PET-OMat-S (machine-learned potential) run on CdZnSSe (R3m), +1% (0001) biaxial strain, out-of-plane dimension fixed finished: E_strain = 1.806 meV atom⁻¹, average of the two in-plane principal stresses (tension taken as positive) = 1.126 GPa
PBEsol+D3(BJ) run on NaCdBO3 (C2/c) finished: effective mass of electrons = 0.43 m_e
PBE run on rock-salt sodium fluoride, ε_[110] = -1%, uniaxial finished: E_strain = 0.460 meV atom⁻¹, σ (uniaxial, tension positive) = -0.717 GPa
WC run on rubidium scandium ruthenium oxide RbScRu2O6 (I-42m) finished: ΔEf = -1.7 eV atom⁻¹
SCAN run on hafnium zirconium titanium silicide HfZrTi2Si8 (Amm2), biaxial ε∥ = +1%, (001) plane finished: mean density of states in a window of roughly ±0.4 eV centred on EF = 0.256 states/eV per atom
MACE-MPA-0 (machine-learned potential) run on V-Sn compound VSn2 (P6_222) finished: ΔEf = 0.2 eV atom⁻¹
PBE+D3(BJ) run on wurtzite cadmium selenide (P6_3mc) finished: C44 = 11.37 GPa [lab value: C44 = 13.2 GPa (at room temperature, on a single crystal)]
PBEsol run on SiO2 (P6222), -4.5% uniaxial strain along [1-100] (remark: doubtful) finished: reciprocal of the direction-averaged inverse hole effective mass = 2.323 m_e
PBEsol run on lutetium scandium tantalum oxide LuSc5Ta2O14 (C2), biaxial ε∥ = +2.4%, (001) plane finished: distance from oxygen to the furthest atom in its first coordination sphere = 2.312 Å, (001) out-of-plane strain = -1.657 %
r2SCAN run on tungsten molybdenum oxide WMoO6 (P2_1) finished: smallest first-neighbour distance of tungsten = 1.770 Å, distance from tungsten to the furthest atom in its first coordination sphere = 2.173 Å
LAK run on lanthanum yttrium aluminum oxide LaYAl2O6 (R32), +2.4% (0001) biaxial strain, out-of-plane dimension fixed finished: theoretical energy band gap = 5.3 eV
PBE run on Sr-Mg-Zr compound SrMg4Zr (P-6m2) (remark: doubtful: it includes the strain energy of another functional's geometry) finished: ΔEf = 0.1 eV atom⁻¹
r2SCAN run on Ti2SiGeO8 (Imm2), -3% (001) biaxial strain, out-of-plane dimension fixed finished: E_strain = 32.30 meV atom⁻¹, average of the two in-plane principal stresses (tension taken as positive) = -18.95 GPa
r2SCAN run on rutile (titania) finished: theoretical min. direct gap = 2.139 eV [lab value: smallest direct gap = 3.2 eV (rutile)]
PBE run on strontium copper iron oxide Sr3CuFe2O6 (P4/mmm), ε_[100] = +1.5%, uniaxial finished: cell volume per atom = 14 Å³/atom
r2SCAN0 run on wurtzite BP (P63mc) finished: theoretical min. direct gap = 4.443 eV [lab value: BP (F-43m): smallest direct gap = 4.25 eV (film, photo- and electroreflectance)]